{"compound": "HfWO5", "space_group": "#31", "method": "HSE06@PBE", "calculated bandgap [eV]": 2.4}
{"compound": "Ba2LaTaO6", "space_group": "R-3", "system": "-0.75% uniaxial strain along [0001]", "method": "PBE", "calculated bandgap [eV]": 3.6}
{"compound": "T2-MgAl2C2", "system": "+2.4% biaxial (0001) strain at constant perpendicular cell length", "method": "PBEsol", "calculated bandgap [eV]": 1.6}
{"compound": "θ-alumina", "system": "biaxially strained by +1% in the (001) plane", "method": "HSE06@PBE", "calculated bandgap [eV]": 6.4, "experimental value": "unstrained Al2O3 (θ, C2/m): band gap = 7.4 eV"}
{"compound": "Pb2SnTiO6", "space_group": "#225", "system": "at 6 gigapascals", "method": "PBEsol", "calculated bandgap [eV]": 2.6}
{"compound": "Cs2NaI3", "space_group": "#164", "method": "GW (G0W0 from PBE)", "calculated bandgap [eV]": 5.6}
{"compound": "ε-FeSi", "space_group": "P213", "method": "HSE06", "remark": "doubtful: the step to a band edge, which was taken from another method's bands, may not hold here", "calculated bandgap [eV]": 1.4, "experimental value": "band gap = 0.07 eV (cubic B20, single crystal, infrared reflectivity)"}
{"compound": "aluminum phosphide", "space_group": "#186", "system": "at 10 gigapascals", "method": "PBE", "calculated bandgap [eV]": 1.9, "experimental value": "AlP (F-43m) at ambient pressure: band gap = 2.45 eV (300 K)"}
{"compound": "In3Ag5O4", "space_group": "C2/m", "system": "at 2 GPa", "method": "PBE", "calculated bandgap [eV]": 0.0}
{"compound": "indium arsenide", "space_group": "#205", "method": "HSEsol", "calculated bandgap [eV]": 0.0, "experimental value": "InAs (zinc blende, F-43m): band gap = 0.36 eV"}
{"compound": "Lu2C2O7", "space_group": "#12", "method": "PBEsol", "calculated bandgap [eV]": 4.0}
{"compound": "BO2N", "system": "two-dimensional crystal, uniaxially strained in-plane by +1%, normal to a shortest lattice vector, remaining dimensions unchanged", "method": "GLLB-SC", "calculated bandgap [eV]": 1.8}
{"compound": "InAlPAs", "space_group": "#6", "system": "ε = +3% along [010], all other strain components zero", "method": "HSE06@PBE", "calculated bandgap [eV]": 1.5}
{"compound": "As2Sn2O7", "space_group": "#227", "method": "B3LYP", "calculated bandgap [eV]": 4.0}
{"compound": "In3Se2S", "space_group": "#8", "system": "biaxially strained by +2% in the (100) plane", "method": "r2SCAN", "calculated bandgap [eV]": 0.8}
{"compound": "Cs2RbF3", "space_group": "#139", "system": "biaxially strained by +2.4% in the (110) plane", "method": "rSCAN", "calculated bandgap [eV]": 5.5}
{"compound": "alpha-NaS", "space_group": "P-62m", "system": "-2% uniaxial strain along [1-100]", "method": "PBE+D4", "calculated bandgap [eV]": 0.7}
{"compound": "CuFeSe2", "space_group": "P-42m", "system": "-1.5% biaxial strain in the (001) plane", "method": "PBEsol", "calculated bandgap [eV]": 0.0}
{"compound": "ScIn2AlO6", "space_group": "#146", "system": "+3% strain applied along the [1-100] axis", "method": "PBEsol", "calculated bandgap [eV]": 2.4}
{"compound": "2H-tin disulfide", "system": "-1.2% strain applied along the [1-100] axis", "method": "PBE+D3(BJ)", "calculated bandgap [eV]": 1.2, "experimental value": "SnS2 (P-3m1): band gap = 2.1 eV (n-type)"}
{"compound": "Sn2GeSiO8", "space_group": "#35", "system": "-4.5% strain applied along the [001] axis", "method": "PBEsol", "calculated bandgap [eV]": 1.8}
{"compound": "MgCd3S2Se2", "space_group": "#38", "system": "+2.4% biaxial (010) strain at constant perpendicular cell length", "method": "PBEsol", "calculated bandgap [eV]": 0.9}
{"compound": "monoclinic InSe", "space_group": "C2/m", "method": "LDA", "calculated bandgap [eV]": 0.4, "experimental value": "InSe (R3m): band gap = 1.35 eV (at an unstated temperature, from exciton peaks in transmission)"}
{"compound": "Cu2InAlS4", "space_group": "P-3m1", "method": "HSE06", "calculated bandgap [eV]": 2.2}